| crystal | space group | functional | volume [Å³/atom] | lab value |
|---|---|---|---|---|
| ZnSe | R3m | r2SCAN | 22.7 | ZnSe (F-43m): volume 22.55 Å³/atom (diffraction) |